cubic cesium cadmium chloride (space group Pm$\bar{3}$m) | PBEsol+D3 | formation enthalpy -1.67 eV atom⁻¹ [experiment: CsCdCl3 (6-layer polytype, P63/mmc): formation enthalpy -873 kJ/mol (powder, 298.1 K, solution calorimetry)]
NiIr$_3$ (space group P4/mmm) | PET-OMat-S (machine-learned potential) | formation enthalpy 0.02 eV atom⁻¹
Ta$_2$W$_3$ (space group R$\bar{3}$m) | PET-OMat-S (machine-learned potential) | formation enthalpy -0.10 eV atom⁻¹
NbVCN (space group P3m1) | DFT (r2SCAN) | formation enthalpy -0.74 eV atom⁻¹
Ti$_2$CuGa (space group P4/mmm) | PET-OMAD-S (machine-learned potential) | formation enthalpy -0.29 eV atom⁻¹
hexagonal Li3Sb (space group P63/mmc) | PET-OMAD-S (machine-learned potential) | formation enthalpy -0.65 eV atom⁻¹
NiCuAl3 (space group P3m1) | DFT (r2SCAN) | formation enthalpy -0.46 eV atom⁻¹
Rb$_2$PtSi$_2$ (space group P$\bar{3}$m1) | DFT (PBEsol) | formation enthalpy 0.03 eV atom⁻¹
ScInAl$_2$N$_4$ (space group P4mm) | DFT (LDA) (remark: doubtful: it includes the strain energy of another functional's geometry) | formation enthalpy -1.45 eV atom⁻¹
HfSnTiN3 (space group I4mm) | DFT (r2SCAN) | formation enthalpy -0.90 eV atom⁻¹
half-Heusler TiNiSi | DFT (LDA) (remark: doubtful: it includes the strain energy of another functional's geometry) | formation enthalpy -0.85 eV atom⁻¹
AlGa$_2$P$_2$As (space group I$\bar{4}$m2) | DFT (PBEsol) | formation enthalpy -0.42 eV atom⁻¹
WSi (space group Pm$\bar{3}$m) | PET-OMAD-S (machine-learned potential) | formation enthalpy 0.02 eV atom⁻¹
Hf$_2$TaC$_3$ (space group P$\bar{3}$m1) | DFT (PBEsol) | formation enthalpy -0.93 eV atom⁻¹
NaTlS$_2$ (space group R$\bar{3}$m) | MACE-MPA-0+D3(BJ) (machine-learned potential) | formation enthalpy -0.65 eV atom⁻¹
TaTiMo (space group P3m1) | DFT (r2SCAN) | formation enthalpy -0.10 eV atom⁻¹
Mg$_2$Ni$_3$B (space group R$\bar{3}$m) | DFT (r2SCAN) | formation enthalpy -0.19 eV atom⁻¹
CsSnAs (space group P6$_3$mc) | DFT (PBEsol) | formation enthalpy -0.39 eV atom⁻¹
MgCdSe2 (space group R-3m) | revPBE | formation enthalpy -0.87 eV atom⁻¹
ScInAlN$_3$ (space group P3m1) | DFT (LDA) (remark: doubtful: it includes the strain energy of another functional's geometry) | formation enthalpy -1.42 eV atom⁻¹
InGa$_3$Sb$_4$ (space group P$\bar{4}$m2) | LAK | formation enthalpy -0.29 eV atom⁻¹
LaRu2Si2 (space group I4/mmm) | DFT (PBE) | formation enthalpy -0.86 eV atom⁻¹
Ba2Mg4Bi3As (space group Cm) | PET-OMAD-S (machine-learned potential) | formation enthalpy -0.70 eV atom⁻¹
In$_2$AlN$_3$ (space group P$\bar{3}$m1) | DFT (LDA) (remark: doubtful: it includes the strain energy of another functional's geometry) | formation enthalpy -0.61 eV atom⁻¹
B$_3$N$_2$As (space group I$\bar{4}$m2) | DFT (PBEsol) | formation enthalpy -0.33 eV atom⁻¹
NbFeAs (space group F$\bar{4}$3m) | DFT (PBEsol) | formation enthalpy -0.60 eV atom⁻¹
φ-AgIn$_2$ | MACE-MPA-0 (machine-learned potential) | formation enthalpy -0.04 eV atom⁻¹
SnCu2Sb (space group P-6m2) | PET-OMat-S (machine-learned potential) | formation enthalpy 0.00 eV atom⁻¹
PtCu (space group P$\bar{6}$m2) | DFT (r2SCAN) | formation enthalpy -0.16 eV atom⁻¹
TiWGe (space group R3m) | DFT (r2SCAN) | formation enthalpy 0.18 eV atom⁻¹
LiBeP (space group P4/nmm) | PET-OMat-S (machine-learned potential) | formation enthalpy -0.60 eV atom⁻¹
LaCd$_2$Ge$_2$ (space group P$\bar{3}$m1) | WC (remark: doubtful: it includes the strain energy of another functional's geometry) | formation enthalpy -0.37 eV atom⁻¹